LDA predicts that rhombohedral Ga3Al2As5 (R3m) (remark: doubtful: it includes the strain energy of another functional's geometry) has a formation energy of -0.37 eV/atom.
SCAN gives cubic VCl (Fm-3m) (remark: not the ground state) a formation energy of -0.27 eV/atom.
PBEsol predicts that orthorhombic MnFeCoNi (Pmm2) has a formation energy of 0.01 eV/atom.
r²SCAN+rVV10 gives rhombohedral GeIn2Te4 (R3m) a formation energy of -0.28 eV/atom.
rev-vdW-DF2 predicts that β-InSe (P63/mmc) has a formation energy of -0.50 eV/atom. Measurements on InSe (phase not stated) find a formation enthalpy of -118 kJ/mol (298.15 K).
PBE gives orthorhombic Ga3P2As (Imm2) a formation energy of -0.39 eV/atom.
PBE+D3(BJ) predicts that NbW2MoS8 (P-6m2) has a formation energy of -1.01 eV/atom.
TPSS gives rhombohedral TaRu (R-3m) (remark: doubtful: it includes the strain energy of another functional's geometry) a formation energy of 0.02 eV/atom.
SevenNet-l3i5 (machine-learned potential) predicts that hexagonal CuInS2 (P63/mmc) has a formation energy of -0.39 eV/atom. Experimentally, CuInS2 (I-42d) has a formation enthalpy of -221.7 kJ/mol.
PBE gives CrWN2 (Imm2) a formation energy of -0.37 eV/atom.
AM05 predicts that In3GaP4 (Cm) (remark: doubtful: it includes the strain energy of another functional's geometry) has a formation energy of -0.23 eV/atom.
PBE gives Nd2CdCo4Ge4 (Cmcm) a formation energy of -0.49 eV/atom.